Computed values

β-Bi₂Ti₄O₁₁ was studied in hybrid DFT (HSE06), where its computed smallest direct gap equals 3.99 eV. Within hybrid DFT (HSE06), Li₄Zr₃O₈ in P2/c is found to have a computed smallest direct gap of 5.51 eV and a computed SOC-corrected band gap of 5.44 eV. Within hybrid DFT (HSE06), BaAlO(BO₃) in P2₁/c is found to have a computed smallest direct gap of 6.69 eV. Within hybrid DFT (HSE06), Li₂SiS₃ in Cmc2₁ is found to have a computed smallest direct gap of 4.35 eV. Within hybrid DFT (HSE06), KYSiS₄ in P2₁ is found to have a computed smallest direct gap of 3.91 eV. Within hybrid DFT (HSE06), ZnTa2O6 in Pbcn is found to have a computed smallest direct gap of 4.78 eV, a computed SOC-corrected band gap of 4.67 eV, a crystallographic density D_x of 8.50 g/cm³ and a formation energy ΔE_cp relative to the most competing phases of -5 meV atom⁻¹. When ZnTa2O6 (Pbcn) is measured, the band gap is 4.36 eV. Th₃GeO₈ in I4̄2m was studied in hybrid DFT (HSE06), where its computed smallest direct gap equals 6.09 eV. CaSnO₃ in C2/m was studied in hybrid DFT (HSE06), where its computed smallest direct gap equals 4.53 eV. V3SeCl7 in P63mc was studied in hybrid DFT (HSE06), where its computed smallest direct gap equals 2.24 eV and its computed SOC-corrected band gap equals 2.24 eV. α-PtO₂ in P6₃mc was studied in HSE06+D3, where its computed smallest direct gap equals 3.78 eV, its computed SOC-corrected band gap equals 3.22 eV, its crystallographic density D_x equals 10.98 g/cm³ and its formation energy ΔE_cp relative to the most competing phases equals 86 meV atom⁻¹. Measurements on PtO2 (P-3m1) find a band gap of 1.8 eV (nanostructure, quoted from Jin et al.) and a density of 10.2 g/cm³. Within HSE06+D3, CdGa₄P₄S in R3m is found to have a computed smallest direct gap of 2.47 eV, a computed SOC-corrected band gap of 2.30 eV, a crystallographic density D_x of 4.43 g/cm³ and a formation energy ΔE_cp relative to the most competing phases of 20 meV atom⁻¹. rocksalt GaN was studied in hybrid DFT (HSE06), where its computed smallest direct gap equals 4.17 eV and its computed SOC-corrected band gap equals 1.91 eV. When GaN (P63mc) is measured, the band gap is 3.45 eV (298 K, direct). When GaN (phase not stated) is measured, the band gap is 3.4 eV (direct, approximate). kilchoanite (Ca₃Si₂O₇) was studied in hybrid DFT (HSE06), where its computed smallest direct gap equals 6.48 eV. Within hybrid DFT (HSE06), AgMgGaTe₃ in C222₁ is found to have a computed smallest direct gap of 1.77 eV and a computed SOC-corrected band gap of 1.54 eV. Within hybrid DFT (HSE06), open-framework Si (Si24) in Cmcm is found to have a computed smallest direct gap of 1.09 eV. Experiment gives it a smallest direct gap of 1.39 eV (powder, optical absorption edge). Al₂GeTe in I4̄2d was studied in HSE06+D3, where its computed smallest direct gap equals 1.56 eV, its computed SOC-corrected band gap equals 1.40 eV, its crystallographic density D_x equals 4.10 g/cm³ and its formation energy ΔE_cp relative to the most competing phases equals 25 meV atom⁻¹.